Computed values

crystal	symmetry	system	lab value	method	calculated Eg (direct) [eV]
Cu2CdGeS2Se2	C2	-	-	HSE06 hybrid DFT	1.231
M-YTaO4	C2/c	-	band gap = 5.0 eV (transmittance)	HSE03	5.646
BaTe	P63/mmc	-	-	DFT (PBEsol)	1.523
HgSc2Se2Te2	C2	+3% (001) biaxial strain, out-of-plane dimension fixed	-	HSE06 hybrid DFT	2.050